In experiments on NaSCN (Pnma), the volume is 19.36 Å³/atom (diffraction). sodium rhodanide (Pnma) was studied in r2SCAN+rVV10, where its volume equals 18.1 Å³ per atom.